| Compound | Space group | System | Theory | Result | lab value |
|---|---|---|---|---|---|
| majindeite (Mg2Mo3O8) | - | - | r²SCAN+U+rVV10 | enthalpy of formation -2.3 eV/atom | - |
| Sr3Ag2As3 | Immm | - | r²SCAN | density ρ 5.39 g cm⁻³; energy relative to competing phases 54 meV/atom; E_coh per atom 3.43 eV/atom | - |
| Si39C41 | P-4 | - | r²SCAN | volume per atom 10 Å³ per atom | - |
| Sb3(AsN2)(N3)8 | P-1 | - | r²SCAN+rVV10 | net spin moment 0.0 μB per atom | - |
| Mg3Se2S | Cc | - | r²SCAN+rVV10 | volume per atom 25 Å³ per atom | - |
| LiCa2LaSeS3 | Pnma | - | r²SCAN | net spin moment 0.0 μB per atom | - |
| EuO | Fm-3m | - | r²SCAN | shear modulus 66 GPa; tensile modulus 163 GPa | - |
| Ni25RhPt5AuGe30BAs(011) | Pm | slab: large | r²SCAN | OH adsorption energy (r2SCAN) -1.50 eV | - |
| Nb4XeF22 | P1 | - | r²SCAN+rVV10 | enthalpy of formation -3.0 eV/atom | - |
| Cu5Al5GeO12 | Pm | - | r²SCAN+U+rVV10 | bulk elastic modulus 131 GPa | - |
| Hf2Ta2GaC3 | R-3m | - | r²SCAN | volume per atom 13 Å³ per atom | - |
| Co7Al(111) | Fm-3m | - | the study of adsorption in BEEF-vdW (on RPBE's structures) | σ_BEEF-vdW(ΔE_ads(H)) 0.08 eV; BEEF-vdW uncertainty in the adsorption energy of CO 0.17 eV; BEEF-vdW ensemble spread of the difference between the H* and CO* binding energies 0.15 eV | - |
| Bi2S | P-3m1 | - | r²SCAN | volume per atom 31 Å³ per atom | - |
| TiRe5N3 | P63mc | - | r²SCAN | density ρ 16.59 g cm⁻³; energy relative to competing phases 34 meV/atom; E_coh per atom 6.79 eV/atom; D(E_F) 0.25 per eV per atom | - |
| SrHf2ZrN4(0001) | R-3m | - | r²SCAN | work function Φ 3.2 eV | - |
| Ba3In2O6 | R-3c | - | HSE06 | volume per atom 17 Å³ per atom | Ba3In2O6 (I4/mmm): volume 17.33 Å³/atom (diffraction) |
| LaTh2ON3 | R-3m | - | r²SCAN+rVV10 | shear modulus 53 GPa; tensile modulus 141 GPa | - |
| Bi2Te | P-3m1 | - | r²SCAN+D4 | net spin moment 0.0 μB per atom | - |
| In4GaAs5 | Imm2 | - | r²SCAN+rVV10 | computed band gap E_g 0.2 eV | In0.8Ga0.2As (alloy, zinc blende, F-43m): band gap 0.55 eV (film, 77 K, photoluminescence) |
| In3SbSe3(001) | Pm | - | r²SCAN+rVV10 | surface energy per unit area 0.1 J m-2 | - |
| Ga3Al4Sb7 | Imm2 | - | r²SCAN | bulk elastic modulus 55 GPa | - |
| tritin tetroxide (Sn3O4) | P21/c | - | r²SCAN+rVV10 | volume per atom 16 Å³ per atom | - |
| SnGe9 | P21 | - | HSE06 | computed band gap E_g 0.4 eV | Ge0.9Sn0.1 (alloy, Fd-3m): smallest direct gap 0.53 eV (film, 59 nm, 82 K, photovoltage spectroscopy) |
| La2B4O9 | P-1 | - | PBEsol ΔSCF, scaled to measurement | predicted lowest Ce³⁺ 4f → 5d excitation energy 4.08 eV | - |